Calculated properties

According to DFT (r2SCAN), a (001)-oriented MoSi2-type Ti2Pd surface has a work function φ of 4.15 eV.
At the r2SCAN+rVV10 level, Pt1 Se1 (P4_2/m) shows a density ρ of 11.61 g/cm^3, a ΔE vs. competing phases of 26 meV per atom and a cohesion energy of 4.77 eV/atom.
According to hybrid DFT (HSE06), Ba1 Cu1 S3 Sc1 (Cmcm) has a computed energy gap of 1.75 eV. Measurements on it find an optical gap of 2.06 eV (at an unstated temperature, by diffuse reflectance, on a powder).
At the DFT (r2SCAN) level, WC-type chromium monocarbide shows a magnetic moment per atom of 0.00 μ_B/atom.
According to G0W0 with the Bethe-Salpeter equation (from r2SCAN), ordered LiTa0.5Nb0.5O3 (R3) has a computed optical bandgap at the G0W0/BSE level of 4.77 eV, an energy of the lowest-lying direct excitonic state at the G₀W₀+BSE level of 4.81 eV and a computed excitonic binding energy entering the optical bandgap of 0.74 eV.
At the DFT (r2SCAN) level, TlZrTe2 (P-3m1) shows a formation energy from the elements of -0.83 eV/atom.
At the the study of a defect (r2SCAN, against HSE06's band edges) level, copper-site iron in Cu2 Ge1 Hg1 S3 Te1 (Cm) shows a defect formation energy at mid-gap under the most favorable growth conditions of 0.37 eV.
At the DFT (r2SCAN) level, Mn4 O8 Rb1 (C2/m) shows a formation energy from the elements of -2.07 eV/atom.
At the DFT (r2SCAN) level, a (001)-oriented Ca1 Ga4 Ir4 La1 surface (P4/mmm) shows a work function φ of 2.66 eV.
At the DFT (r2SCAN) level, a (01-15)-oriented Cr3 N2 surface (R-3c) shows a work function φ of 3.89 eV.
At the DFT (r2SCAN) level, the (1-10) surface of LuBi3Cu4W8O32 (P-1) shows a surface energy σ of 0.64 J/m².
At the RPBE level, a (001)-oriented Ca1 Ga6 Ni1 surface (P4/mmm) (slab: large) (remark: relaxed again to a volume 8% larger than its try's) shows a RPBE Ead(CO) of -0.382 eV.